According to MACE-MPA-0 (machine-learned potential), CuIn2 in No. 140 (on the lattice of AgIn2) (remark: without LO-TO splitting) has a highest optical phonon frequency at Γ of 92 1/cm.

According to PBEsol, CaAgTeF in No. 129 (remark: without LO-TO splitting) has a highest optical phonon frequency at Γ of 268 1/cm.

At the r2SCAN level, AlB2-type MgB2 in No. 191 (-2.4% biaxial strain in the (11-20) plane, other dimensions held) (remark: without LO-TO splitting) shows a highest optical phonon frequency at Γ of 733 1/cm.

According to PBEsol, rocksalt BaS in No. 225 (at 0.5 GPa) (remark: without LO-TO splitting) has a highest optical phonon frequency at Γ of 149 1/cm. Experimentally, BaS (Fm-3m) at ambient pressure has a highest zone-centre phonon of 150 cm⁻¹ (infrared reflection TO mode).

At the PBEsol level, CuAu-ordered GaAlAs2 (remark: without LO-TO splitting) shows a highest optical phonon frequency at Γ of 368 1/cm.

According to PBEsol, rocksalt CaO in No. 225 (remark: without LO-TO splitting) has a highest optical phonon frequency at Γ of 277 1/cm. As measured, it has a highest zone-centre phonon of 295 cm⁻¹ (infrared dielectric response).

According to PBEsol, CdZn2Se3 in No. 119 (remark: without LO-TO splitting) has a highest optical phonon frequency at Γ of 220 1/cm.

According to PBEsol, Heusler LiPd2Ge in Fm-3m (remark: without LO-TO splitting) has a highest optical phonon frequency at Γ of 407 1/cm.

According to r2SCAN, TaMo2N3 in P-62m (remark: without LO-TO splitting) has a highest optical phonon frequency at Γ of 602 1/cm.

At the PBE level, Li2O in No. 225 (remark: without LO-TO splitting) shows a highest optical phonon frequency at Γ of 520 1/cm. In the lab, it shows a highest zone-centre phonon of 520 cm⁻¹ (antifluorite, powder, Raman spectroscopy).

At the PBEsol level, CaGaSnH in No. 156 (remark: without LO-TO splitting) shows a highest optical phonon frequency at Γ of 1258 1/cm.

According to LDA, L10 TiAl (at 15 GPa) (remark: without LO-TO splitting) has a highest optical phonon frequency at Γ of 381 1/cm.